Simulation summary

Task: estimate the r2SCAN+SOC result for S substituting for Se in Ni3Bi2Se2 in I213 (1 in 8).
Answer: electronic DOS in a window of about ±0.4 eV centered on the Fermi energy 0.391 states/eV per atom

Task: estimate the PBEsol result for copper aluminate spinel.
Answer: electronic DOS in a window of about ±0.4 eV centered on the Fermi energy 0.485 states/eV per atom, spin polarisation in the vicinity of the Fermi level -70.19 % and highest spin magnetic moment among all atomic sites 0.632 Bohr magnetons

Task: estimate the MACE-MPA-0 (machine-learned potential) result for a neutral C vacancy (site 2 of 3) in Hf4VC5 in R-3m (30-atom cell, from the pure elements).
Answer: formation enthalpy -0.08 eV

Q: What does SevenNet-l3i5+D3(BJ) (machine-learned potential) give for strontium metasilicate in R-3m, rhombohedral?
A: The bulk elastic modulus is 129 GPa.
In the lab, SrSiO3 (Pm-3m) shows a bulk modulus of 211 GPa (diamond-anvil cell P-V data).

Task: estimate the PBEsol result for the Pt-Ag compound Pt8Ag in I4/mmm, tetragonal.
Answer: cell volume per atom 15.3 A^3/atom

Task: estimate the r2SCAN+D3(BJ) result for the neutral vanadium vacancy in MgV2Cl6 (magnesium vanadium chloride) in C2/m, monoclinic (27-atom cell) (remark: not the ground state).
Answer: total spin moment per cell 13 Bohr magnetons and highest spin magnetic moment among all atomic sites 2.525 Bohr magnetons

Q: What does MACE-MPA-0+D3(BJ) (machine-learned potential) give for HfZrN2O in I4mm?
A: The ΔH_mix relative to Hf2N2O (I4/mmm) and Zr2N2O (I4/mmm) is -8.822 meV per atom.

Task: estimate the PBEsol result for CdGeP2 in Cm.
Answer: a 6.943 angstrom, unit cell dimension b 4.013 angstrom, c-axis lattice parameter 6.930 angstrom, calculated density 4.506 g/cc, mean distance to the closest neighbouring atom 2.365 angstrom and mean separation ⟨d⟩ between phosphorus and its 4 closest neighbors 2.455 angstrom
Measurements on CdGeP2 (chalcopyrite, I-42d) find a density of 4.48 g/cm³.

Task: estimate the HSE06 result for MgCdZn2O4 (magnesium cadmium zinc oxide) in P-42m, tetragonal.
Answer: computed widest band gap in the vicinity of the Fermi level 2.418 eV and computed occupied-unoccupied gap 2.418 eV

Q: What does rVV10 give for HRhS2 in Pmn21?
A: The electron band mass is 0.31 m₀.

Q: What does r2SCAN+D3(BJ) give for an atomically thin sheet of Ca2CdI6 (calcium cadmium iodide) in P-31m, trigonal (4 layers) (remark: doubtful: the cell may not be fully relaxed)?
A: The CBM depth below vacuum is 3.80 eV.

Task: estimate the PBEsol result for Gd2Co2Pb5Si (gadolinium cobalt lead silicide) in Amm2, orthorhombic (remark: doubtful: the cell and its end members may not have kept one structure).
Answer: ΔH_mix relative to GdCoSi3 (I4mm) and GdCoPb3 (I4mm) 83.28 meV per atom

Q: What does HSE06 give for the neutral oxygen vacancy (next to 1 Bi) in Gd6BiO12 (gadolinium bismuth oxide) in R-3, rhombohedral (38-atom cell, from the pure elements) (remark: doubtful: it includes the strain energy of another functional's geometry)?
A: The formation enthalpy is -0.79 eV.

Q: What does r2SCAN give for CaAu2GeS4 in I222, orthorhombic?
A: The a is 6.300 angstrom, the unit cell dimension b is 8.715 angstrom, the c-axis lattice parameter is 6.992 angstrom, the calculated density is 5.492 g/cc, the mean distance to the closest neighbouring atom is 2.335 angstrom and the mean separation ⟨d⟩ between gold and its 5 closest neighbors is 2.871 angstrom.

Q: What does SOGGA give for In8N4P2SbAs in P1, triclinic (remark: doubtful: it includes the strain energy of another functional's geometry)?
A: The formation energy from the elements is 0.18 eV per atom.

Q: What does LDA give for an oxygen-for-sulfur substitution (site 1 of 3) in Ti3InS6 (titanium indium sulfide) in P-3m1, trigonal (1 in 24) (remark: doubtful: it includes the strain energy of another functional's geometry)?
A: The substitution energy E_sub is -2.13 eV.